AgFeS2O8 in C2/m, No. 12, titanium atom occupying an iron lattice site (Ti_Fe), 1 out of 4 by r2SCAN meta-GGA (remark: not the ground state) -> lattice constant a 8.131 Å, b lattice parameter 5.230 Å, c lattice constant 7.267 Å, average distance from the dopant site to its 6 nearest neighbors 1.953 Å, lattice volume change on a per-atom basis 1.002 %
OsBr4 in Cmmm, Sb substituting for Os, 1 in 6 by HSE06 hybrid DFT (remark: doubtful: it includes the strain energy of another functional's geometry) -> ΔE_sub -1.02 eV
In2Ga3AlSb6 in Pm, neutral Sb interstitial, 24-atom cell, from the pure elements by HSE06 hybrid DFT (remark: doubtful: it includes the strain energy of another functional's geometry) -> formation enthalpy 3.45 eV
Ti3AgAl4 in P2/m by BEEF-vdW -> N(E) within ~0.4 eV of E_F 0.738 states/eV per atom
antifluorite Li2S in Fm-3m, (110) surface, 16.1 Å film by r2SCAN meta-GGA -> electron affinity 1.67 eV
Ge4Sb4S5Te5 in Cm, No. 8, arsenic atom occupying a sulfur lattice site (As_S) (site 3 of 5), 20% As substitution by rVV10 -> computed HOMO-LUMO energy gap ΔE_HL 0.000 eV
BaCuBi in P-6m2, Ag substituting for Cu, 1 in 8 by r2SCAN meta-GGA -> lattice constant a 4.713 Å, c lattice constant 4.884 Å, average distance from the dopant site to its 3 nearest neighbors 2.827 Å, lattice volume change on a per-atom basis 1.249 %
CaGeO3 in C2/c, No. 15 by HSE06 hybrid DFT -> mean atomic volume 13.5 Å³/atom; vs measured: CaGeO3 (Pnma): volume = 10.32 Å³/atom (diffraction)
(101)-oriented Ir2AuSi2 surface in I4/mmm, No. 139, 10.4 Å thick film by DFT (PBEsol) -> N(E) within ~0.2 eV of E_F 0.275 states/eV per atom
(11-20)-oriented RbAlSbH surface in R3m, No. 160, 13.1 Å thick film by DFT-LDA -> electron affinity 2.76 eV
Co2AuCu3Sn6 in P312 by PET-OMat-S (machine-learned potential) -> Voigt–Reuss–Hill shear modulus 30.50 GPa, aggregate Young's modulus Y (VRH) 82.01 GPa, elastic stiffness coefficient c11 120.6 GPa, elastic stiffness coefficient c12 79.95 GPa, elastic stiffness coefficient c13 59.95 GPa, elastic stiffness coefficient c33 150.7 GPa
CaNi4Sn2 in I4/mcm, No. 140, platinum atom occupying a nickel lattice site (Pt_Ni), 1 out of 16 by HSE03 -> N(E) within ~0.4 eV of E_F 0.419 states/eV per atom
MoNi2Cu in P4/mmm, (110) surface, 3.7 Å film by HSE06 hybrid DFT -> computed energy band gap 0.00 eV
Hf3PtCu2Zn3 in P-62m, No. 189 by PET-MAD-S 1.6 (machine-learned potential) (remark: doubtful: it relaxed to a cell whose proportions differ from the given one's by over 8%) -> Voigt–Reuss–Hill shear modulus 44.89 GPa, aggregate Young's modulus Y (VRH) 121.3 GPa, elastic stiffness coefficient c11 195.1 GPa, elastic stiffness coefficient c12 85.23 GPa, elastic stiffness coefficient c13 127.3 GPa, elastic stiffness coefficient c33 149.6 GPa
V3CoNi2Si3 in P3m1, No. 156 by HSE06 hybrid DFT (remark: doubtful: it includes the strain energy of another functional's geometry) -> heat of formation -0.02 eV/atom
As10Te3 in R-3m, neutral As-on-Te antisite (3-fold site), 52-atom cell, As-rich by rVV10 -> formation enthalpy -0.06 eV
Ti2In2N in R-3m by HSEsol -> N(E) within ~0.4 eV of E_F 0.409 states/eV per atom
Y2Sc4InN7 in Imm2, No. 44, neutral vacant nitrogen site (Va_N) (site 2 of 7), 28-atom host supercell, chemical potentials taken from the elemental phases by r2SCAN meta-GGA -> formation enthalpy 2.72 eV
Cs2AgAuCl2Br4 in I4/mmm, (100) surface, 15.1 Å film by HSEsol -> electron affinity 5.04 eV
KTl4Br5 in Immm, No. 71, selenium atom occupying a bromine lattice site (Se_Br) (site 1 of 3), 1 out of 15 by DFT-LDA -> ΔE_sub 2.56 eV
CsNa2H2F in Immm by r2SCAN meta-GGA -> mean atomic volume 18.6 Å³/atom
Hf6AgSb2, slab model of the (10-10) surface, film thickness ~13 Å, plane indexed on the ordered lattice by HSEsol -> computed energy band gap 0.00 eV
TiNbAu in P4/nmm, No. 129, neutral gold-on-titanium antisite (Au_Ti), 24-atom host supercell, chemical potentials taken from the elemental phases by PET-OMat-S (machine-learned potential) -> formation enthalpy 0.82 eV
(010)-oriented ZrTiSiGe surface in Pm, No. 6, 9.2 Å thick film by PET-OMat-S (machine-learned potential) -> surface energy per unit area 1.56 J/m^2